Computed values

r²SCAN run on tetragonal Al2Rh3Fe [P4/mmm, no. 123], under uniaxial strain of +1.5% in the [100] direction finished: cell length c = 8.933 angstrom, density = 8.687 g/cm³, average nearest-neighbor distance = 2.580 angstrom, smallest first-neighbour distance of iron = 2.599 angstrom, distance from iron to the furthest atom in its first coordination sphere = 2.599 angstrom, mean transverse normal strain = -0.491 %
PBEsol run on rhombohedral Pt2Ge3S2Se3 [R3m, no. 160], under an applied pressure of 0.5 GPa (remark: without LO-TO splitting) finished: maximum zone-center phonon frequency (no LO-TO splitting) = 236 cm⁻¹
r²SCAN run on CsScGeBr6 [P312], +3% shear strain between [11-20] and [0001] finished: E_strain = 0.540 meV atom⁻¹, τ = 0.141 GPa
PBEsol run on rhombohedral Bi2CdK2Rb2 [R-3m, no. 166] finished: V/N = 48 Å^3/atom
HSE06+BSE run on cubic CaSiO3 perovskite [Pm-3m], +2% uniaxial strain along [001] finished: refractive index at 589 nm including excitonic effects = 1.969 [measured: unstrained CaSiO3 (wollastonite, P-1): refractive index = 1.632 (at 589 nm, single listed value)]
WC run on trigonal Ni3Ba2 [P-3m1, no. 164] (remark: doubtful) finished: near-Fermi-level density of states (DOS, window half-width ≈ 0.2 eV) = 1.010 states/eV per atom
rigid-ion Morse (force field) run on LiNbO3-type magnesium titanium trioxide [R3c, no. 161], under uniaxial strain of -1% in the [0001] direction finished: V/N = 10 Å^3/atom [measured: unstrained MgTiO3 (R-3): volume = 10.26 Å³/atom (diffraction)]
r2SCAN+rVV10 run on rhombohedral SnSb2S2Te2 [R3m, no. 160] finished: lowest zone-center optical phonon frequency (negative if imaginary) = 22.36 cm⁻¹
LDA run on tetragonal Ir2RuNb [P4/mmm, no. 123] finished: heat of formation = -0.5 eV/atom
Stillinger-Weber (force field) run on monoclinic ordered HgS0.25Se0.75 [Cm, no. 8] finished: V/N = 27 Å^3/atom
LDA run on 1T-palladium diselenide, under an applied pressure of 2 GPa finished: near-Fermi-level density of states (DOS, window half-width ≈ 0.2 eV) = 0.414 states/eV per atom, average Fermi velocity = 5.797 10⁵ m/s
LDA run on WC-type molybdenum monocarbide, +2% equibiaxial strain in (10-10) finished: near-Fermi-level density of states (DOS, window half-width ≈ 0.2 eV) = 0.217 states/eV per atom, average Fermi velocity = 5.457 10⁵ m/s, E_strain = 20.50 meV atom⁻¹, direction-averaged in-plane stress σip (positive for tension) = 15.99 GPa
SCAN run on YScGe2O7 [C2] (remark: doubtful: it includes the strain energy of another functional's geometry) finished: heat of formation = -2.9 eV/atom
PET-OMAD-S (machine-learned potential) run on tetragonal ScY3Mg2 [P4/mmm, no. 123], under uniaxial strain of -3% in the [100] direction finished: V/N = 27 Å^3/atom
r²SCAN run on Cu4SiGeS6 [Cm] (remark: without LO-TO splitting) finished: maximum zone-center phonon frequency (no LO-TO splitting) = 537 cm⁻¹
PBEsol run on half-Heusler TiIrAs [F-43m], +1% biaxial strain in the (001) plane finished: E_strain = 2.182 meV atom⁻¹, direction-averaged in-plane stress σip (positive for tension) = 2.114 GPa
PBEsol run on trigonal Al2GaP3 [P3m1, no. 156], uniaxially strained by -2.4% along [0001], zero transverse strain finished: E_strain = 6.516 meV atom⁻¹, uniaxial normal stress (compression negative) = -4.196 GPa
mBEEF run on tetragonal GaRh2Ta [I4/mmm, no. 139], same cell size and shape as HfRh2Ga finished: near-Fermi-level density of states (DOS, window half-width ≈ 0.2 eV) = 0.596 states/eV per atom, average Fermi velocity = 2.940 10⁵ m/s
PBEsol run on orthorhombic ordered In0.25Ga0.75P [Amm2, no. 38] finished: V/N = 23 Å^3/atom
HSE06 run on cubic SnIr7 [Fm-3m, no. 225] finished: heat of formation = 0.0 eV/atom
PBEsol run on SbB3O6 [C2] (remark: without LO-TO splitting) finished: maximum zone-center phonon frequency (no LO-TO splitting) = 1461 cm⁻¹
r2SCAN+D3(BJ)-ATM run on hexagonal gallium sesquioxide [P6_3/mmc, no. 194] finished: relative energy vs. the C2/m polymorph = 79.95 meV atom⁻¹
PET-MAD-S 1.6 (machine-learned potential) run on monoclinic SnZnAu2S3Te [Cm, no. 8], same cell size and shape as Au2CdSnS3Te (remark: without LO-TO splitting) finished: maximum zone-center phonon frequency (no LO-TO splitting) = 325 cm⁻¹
GLLB-SC run on orthorhombic Zn2MgS2Te [Imm2, no. 44] finished: theoretical lowest direct band-gap energy E_dir = 2.425 eV